Calculated properties

1. rhombohedral ordered Cd0.5Zn0.5Te (R3m, no. 160): PBE+D3(BJ) calculated widest band gap in the vicinity of the Fermi level 0.628 eV, calculated gap between the highest occupied and lowest unoccupied levels 0.628 eV
2. MgAgAs-type SnAuSc: HSE06 calculated widest band gap in the vicinity of the Fermi level 0.318 eV, calculated gap between the highest occupied and lowest unoccupied levels 0.318 eV
3. CdI2-type MgBr2 (P-3m1, no. 164), (0001) biaxial strain, ε∥ = -0.5%: LDA calculated widest band gap in the vicinity of the Fermi level 4.126 eV, calculated gap between the highest occupied and lowest unoccupied levels 4.126 eV [measured: unstrained MgBr2 (P-3m1): band gap = 8.2 eV]
4. rhombohedral perovskite NbKO3: HSE06 calculated widest band gap in the vicinity of the Fermi level 3.784 eV, calculated gap between the highest occupied and lowest unoccupied levels 3.784 eV
5. CdH2O2, 2D sheet: r2SCAN calculated widest band gap in the vicinity of the Fermi level 2.890 eV, calculated gap between the highest occupied and lowest unoccupied levels 2.890 eV
6. SrCaF4 (P4/mmm), Bi substituting for Ca, 1 in 4: RPBE calculated widest band gap in the vicinity of the Fermi level 4.331 eV, calculated gap between the highest occupied and lowest unoccupied levels 0.980 eV
7. chalcopyrite AlCuS2, neutral Al_Cu, periodic cell with 32 atoms: r2SCAN calculated widest band gap in the vicinity of the Fermi level 1.925 eV, calculated gap between the highest occupied and lowest unoccupied levels 0.000 eV [measured: undoped AlCuS2 (chalcopyrite, I-42d): band gap = 3.5 eV]
8. monoclinic ordered Hf0.25Ti0.75O2 (Pm, no. 6): GFN1-xTB (tight binding) (remark: doubtful: it relaxed to a cell whose proportions differ from the given one's by over 8%) calculated widest band gap in the vicinity of the Fermi level 2.039 eV, calculated gap between the highest occupied and lowest unoccupied levels 2.039 eV
9. monoclinic AlGa2In3N6 (Cm, no. 8): r2SCAN+rVV10 calculated widest band gap in the vicinity of the Fermi level 1.022 eV, calculated gap between the highest occupied and lowest unoccupied levels 1.022 eV
10. rhombohedral ordered Sc0.8In0.2N (R-3m, no. 166): MS2 calculated widest band gap in the vicinity of the Fermi level 0.796 eV, calculated gap between the highest occupied and lowest unoccupied levels 0.796 eV
11. orthorhombic SiC (Amm2, no. 38), with +3% equibiaxial strain parallel to (001) in the ordered crystal's frame: PBEsol calculated widest band gap in the vicinity of the Fermi level 0.214 eV, calculated gap between the highest occupied and lowest unoccupied levels 0.214 eV [measured: unstrained SiC (8-layer polytype, P63mc): band gap = 2.8 eV (optical)]
12. monoclinic ordered Hf0.6Zr0.4S1.8Se0.2 (Cm, no. 8), I_S (site 4 of 9), site fraction 1/18: LDA calculated widest band gap in the vicinity of the Fermi level 0.811 eV, calculated gap between the highest occupied and lowest unoccupied levels 0.000 eV
13. tetragonal ordered MgS0.5Se0.5 (I-4m2, no. 119), Cl_S, site fraction 1/8: r2SCAN calculated widest band gap in the vicinity of the Fermi level 3.097 eV, calculated gap between the highest occupied and lowest unoccupied levels 0.000 eV
14. GeSi3C4 (P3m1), neutral Ge vacancy, 32-atom cell: PBE (remark: doubtful: the moment doesn't fit the electron count, so bands are partly filled on this k-mesh) calculated widest band gap in the vicinity of the Fermi level 0.668 eV, calculated gap between the highest occupied and lowest unoccupied levels 0.000 eV
15. rhombohedral Ca16SCl31 (R3m, no. 160): HSE06+D3(BJ) calculated widest band gap in the vicinity of the Fermi level 4.614 eV, calculated gap between the highest occupied and lowest unoccupied levels 1.716 eV, maximum atom-resolved spin moment 0.494 μB
16. hexagonal ordered W0.25Mo0.75Te2 (P-6m2, no. 187): LDA calculated widest band gap in the vicinity of the Fermi level 0.711 eV, calculated gap between the highest occupied and lowest unoccupied levels 0.711 eV
17. tetragonal AlPS4 (I-4, no. 82), neutral Al_P, periodic cell with 30 atoms: HSE06@PBE calculated widest band gap in the vicinity of the Fermi level 2.564 eV, calculated gap between the highest occupied and lowest unoccupied levels 0.984 eV, total spin magnetic moment of the cell 2 μB, maximum atom-resolved spin moment 0.223 μB
18. willemite-II Si3N4 (I-43d): PBE0 calculated widest band gap in the vicinity of the Fermi level 6.300 eV, calculated gap between the highest occupied and lowest unoccupied levels 6.300 eV [measured: Si3N4 (amorphous): band gap = 5.0 eV (stoichiometric)]
19. tetragonal AlTlF4 (P4/mmm, no. 123), O_F (1-fold site), O doping level: 6.25%: PBE calculated widest band gap in the vicinity of the Fermi level 3.231 eV, calculated gap between the highest occupied and lowest unoccupied levels 0.000 eV
20. ScGe2SbTe5 (P3m1), neutral Te vacancy (next to 6 Ge), 36-atom cell: PBEsol0 calculated widest band gap in the vicinity of the Fermi level 0.905 eV, calculated gap between the highest occupied and lowest unoccupied levels 0.905 eV
21. rhombohedral ordered Ge1.5Si1.5N4 (R-3m, no. 166): HSE06@PBE calculated widest band gap in the vicinity of the Fermi level 3.790 eV, calculated gap between the highest occupied and lowest unoccupied levels 3.790 eV
22. monoclinic GaLiCs2H4F2 (C2/m, no. 12), Ti_Ga, site fraction 1/4: HSE06 calculated widest band gap in the vicinity of the Fermi level 3.627 eV, calculated gap between the highest occupied and lowest unoccupied levels 3.627 eV, total spin magnetic moment of the cell 1 μB, maximum atom-resolved spin moment 0.834 μB
23. orthorhombic Ge2Si (Pmn21, no. 31), Sn_Ge (next to 3 Ge and 1 Si), site fraction 1/16: PBE0@PBE (remark: doubtful: the k-points may have missed a band edge, or a crossing of bands) calculated widest band gap in the vicinity of the Fermi level 1.651 eV, calculated gap between the highest occupied and lowest unoccupied levels 1.651 eV
24. tetragonal CdCu2SiSe4 (I-4, no. 82): PBE0 calculated widest band gap in the vicinity of the Fermi level 2.270 eV, calculated gap between the highest occupied and lowest unoccupied levels 2.270 eV
25. GaSe, 2D sheet: HSE06 calculated widest band gap in the vicinity of the Fermi level 2.528 eV, calculated gap between the highest occupied and lowest unoccupied levels 2.528 eV
26. monoclinic HfSi5C6 (Pm, no. 6), B_C (site 2 of 6), site fraction 1/12: HSE06 calculated widest band gap in the vicinity of the Fermi level 1.239 eV, calculated gap between the highest occupied and lowest unoccupied levels 0.000 eV
27. monoclinic ZrO2 (C2/m, no. 12), neutral Vac_O (site 2 of 4), periodic cell with 36 atoms: PBE0@PBE calculated widest band gap in the vicinity of the Fermi level 4.153 eV, calculated gap between the highest occupied and lowest unoccupied levels 2.739 eV [measured: undoped ZrO2 (P21/c): band gap = 5.5 eV]
28. orthorhombic HgCuSBr (Pmma, no. 51), Se_Br (site 1 of 2), Se doping level: 12.5%: HSEsol calculated widest band gap in the vicinity of the Fermi level 0.877 eV, calculated gap between the highest occupied and lowest unoccupied levels 0.294 eV, total spin magnetic moment of the cell 1 μB, maximum atom-resolved spin moment 0.226 μB
29. trigonal Al3PAsSb (P3m1, no. 156): HSE06 calculated widest band gap in the vicinity of the Fermi level 1.169 eV, calculated gap between the highest occupied and lowest unoccupied levels 1.169 eV
30. rhombohedral ordered Cd0.6Hg0.4S (R3m, no. 160), neutral Vac_Cd (site 3 of 3), periodic cell with 30 atoms: HSE06 (remark: doubtful) calculated widest band gap in the vicinity of the Fermi level 1.119 eV, total spin magnetic moment of the cell 0.500 μB, maximum atom-resolved spin moment 0.110 μB
31. Ga3PAs2 (P3m1): LDA calculated widest band gap in the vicinity of the Fermi level 0.831 eV, calculated gap between the highest occupied and lowest unoccupied levels 0.831 eV
32. orthorhombic ordered Ga0.75Al0.25As (Amm2, no. 38): RPBE calculated widest band gap in the vicinity of the Fermi level 0.675 eV, calculated gap between the highest occupied and lowest unoccupied levels 0.675 eV [measured: Ga0.75Al0.25As (alloy, F-43m): band gap = 1.81 eV (film, 300 K, direct, reflectivity)]